Within r2SCAN+SOC, Mn3Ti2Lu [P4/mmm] (remark: doubtful) is found to have a net spin moment of 0.78 μB per atom.

Within hybrid DFT (HSE06), Al2FeMnYC [Pmmm] is found to have a net spin moment of 0.83 μB per atom.

GdScO3 [Pnma] was studied in HISS, where its net spin moment equals 1.40 μB per atom.

Cr2MnSe4 [P-1] was studied in DFT (LDA), where its net spin moment equals 0.00 μB per atom.

Au2CeSi2 [I4/mmm] was studied in PBEsol+SOC, where its net spin moment equals 0.11 μB per atom.

Sn8CoFe3 [P422] was studied in DFT (r2SCAN), where its net spin moment equals 0.04 μB per atom.

Experimentally, unstrained FePt (P4/mmm) has a net moment of 1.7 μB/atom. FePt (iron platinum) [P4/mmm] (lattice fixed to that of TaPt) was studied in hybrid DFT (HSE06), where its net spin moment equals 1.85 μB per atom.

When FeNi3 (Pm-3m) is measured, the saturation moment per atom is 1.2 μB (Cu3Au type, ordered, approximate). Within AM05+SOC, L12 FeNi3 [Pm-3m] is found to have a net spin moment of 1.18 μB per atom.

Within DFT (r2SCAN), magnesiocoulsonite (V2MgO4) (ε_[001] = +0.8%, uniaxial) (remark: not the ground state) is found to have a net spin moment of 0.57 μB per atom.

Within DFT-PBEsol, Co3Pt2 [R-3m] (lattice fixed to that of Pt2Cu3) is found to have a net spin moment of 1.20 μB per atom.

Within HSEsol, BiIrBa2O6 [P-1] is found to have a net spin moment of 0.20 μB per atom.

Within hybrid DFT (HSE06), Ni2Pt7 [P-31m] (+1.6% equibiaxial strain in (11-20)) is found to have a net spin moment of 0.56 μB per atom.